Simulation summary

compound & symmetry & functional & remark & result & measured \\
\hline
Y$_{3}$Ga$_{5}$O$_{4}$ & C2 & DFT-PBEsol & - & calculated E$_{gap}$ 0.00 eV & - \\
V$_{2}$W$_{3}$N$_{5}$ & P$\bar{6}$m2 & DFT-PBEsol & without LO-TO splitting & ω$_{max}$(Γ) 617 cm^-1 & - \\
strontium zinc oxide & P3$_{1}$21 & MACE-MPA-0 (machine-learned potential) & - & mean atomic volume 15.8 A^3/atom & SrZnO2 (Pnma): volume = 13.90 Å³/atom (diffraction) \\
BaCu$_{2}$Sb$_{2}$ & P4/nmm & PET-OMat-S (machine-learned potential) & - & mean atomic volume 24.0 A^3/atom & - \\